DFT results

| Compound | Symmetry | System | Method | Remark | Result | measured |
|---|---|---|---|---|---|---|
| VMoTa2C4 | C2/m, #12 | biaxially strained by +2% in the (001) plane | GGA-PBEsol | - | theoretical band gap E_g 0.00 eV | - |
| NbGaS4 | P2/m, #10 | biaxially strained by -0.5% in the (100) plane | PET-OMAD-S+D3(BJ) (machine-learned potential) | - | volume per atom 18.0 Å3/atom | - |
| SnSi4Ge5 | I-4, #82 | - | r2SCAN meta-GGA | - | theoretical minimum direct band gap 1.492 eV | - |
| Ta2LiNaS6 | Cmmm, #65 | - | HSE03 | - | theoretical band gap E_g 0.00 eV | - |
| trigonal selenium | - | biaxially strained by -3.6% in the (0001) plane | optB88-vdW | without LO-TO splitting | top zone-centre optical mode 188 cm⁻¹ | unstrained Se (P3221): highest zone-centre phonon = 237 cm⁻¹ (Raman-active A1 mode) |
| WNbAsP3 | Cm, #8 | biaxially strained by -1.2% in the (001) plane | GGA-PBEsol | - | unit-cell parameter a 8.685 Å; b lattice parameter 3.183 Å; c-axis lattice parameter 7.582 Å; density 8.046 g/cc; mean nearest-neighbour distance 2.424 Å; shortest As–neighbor distance in the first coordination shell 2.544 Å | - |
| RhCo | R-3m | -3% biaxial strain in the (11-20) plane | GGA-PBEsol | - | volume per atom 11.7 Å3/atom | - |
| SnGeSi8C10 | Pm, #6 | +1.8% [001]/[010] shear strain | GFN1-xTB (tight binding) | - | theoretical band gap E_g 2.01 eV | - |
| Li2ZnTiH8 | P-1 | at 5 GPa | GGA-PBEsol | - | theoretical minimum direct band gap 1.079 eV | - |
| pyrite-type silica | - | at 8 gigapascals | HSE06@PBE | - | theoretical band gap E_g 6.42 eV | SiO2 (P3221): optical gap = 8.5 eV (the onset of absorption, not the exciton's peak, at 80 K, by optical absorption, on a single crystal) |
| IrMo3O8 | R-3, #148 | biaxially strained by -0.8% in the (0001) plane | HSE06 hybrid DFT | - | maximum atom-resolved spin moment 1.098 Bohr magnetons | - |
| Ti2SrPbO6 | P4/mmm, #123 | +1.5% [110]/[001] shear strain | GGA-PBE | - | shortest Pb–neighbor distance in the first coordination shell 2.796 Å | - |
| Al7N2P3As2 | Imm2, #44 | uniaxial strain ∥ [001]: +2% | GGA-PBEsol | - | unit-cell parameter a 3.691 Å; b lattice parameter 3.693 Å; c-axis lattice parameter 36.21 Å; density 3.093 g/cc; mean nearest-neighbour distance 2.214 Å; shortest N–neighbor distance in the first coordination shell 2.024 Å | - |
| V2SnMgO8 | Amm2, #38 | - | DFT-LDA | - | formation energy from the elements -2.19 eV per atom | - |
| PbSiGe2 | P3m1 | -2.25% uniaxial strain along [0001] | GGA-PBE | - | mean density of states in a window of roughly ±0.2 eV centred on E_F 0.134 states/eV per atom; energy relative to the unstrained structure 4.161 meV atom⁻¹; uniaxial stress (tension positive) -2.093 GPa | - |
| Al3Y2N5 | Immm, #71 | - | GGA-PBE | - | volume per atom 11.4 Å3/atom | - |